Formula & Space group & Theory & V/N [Å³/atom] & measured \\
\hline
PdMnBa₂O₆ & R3̄m & r2SCAN+U & 13.4 & - \\
Sr4N2ClF & R-3m & DFT (r2SCAN) & 20.9 & - \\
Pd₅ScGe & P4/mmm & DFT (r2SCAN) & 15.9 & - \\
La₇SbP₅ & Cmcm & r2SCAN+rVV10 & 29.6 & - \\
In₆AuBa & P4/mmm & DFT (r2SCAN) & 27.5 & - \\
Co₅NiMgO₁₂ & P1 & r2SCAN+U+rVV10 & 9.8 & - \\
AlCr₄SiC₂ & P6̄m2 & DFT (r2SCAN) & 11.0 & - \\
ScAuBa₂O₆ & Fm3̄m & DFT (r2SCAN) & 13.7 & - \\
BiTlNa₂Br₆ & R3 & r2SCAN+rVV10 & 32.9 & - \\
PuPaO₄ & I4₁/amd & DFT (r2SCAN) & 13.4 & - \\
AlInRh₄Fe₂ & P4/mmm & DFT (r2SCAN) & 14.1 & - \\
Ga₂Pt₈As & P4/mmm & DFT (r2SCAN) & 15.4 & - \\
Sn₂AuPtBa & P4/nmm & DFT (r2SCAN) & 25.1 & - \\
nickel disulfide & Pnnm & DFT (r2SCAN) & 15.6 & NiS2 (Pa-3): volume 15.24 Å³/atom (135 K, diffraction) \\
Co₄Hf₅ & C2/m & DFT (r2SCAN) & 16.5 & - \\
ZnNiCa₂ & P2₁/m & DFT (r2SCAN) & 23.8 & - \\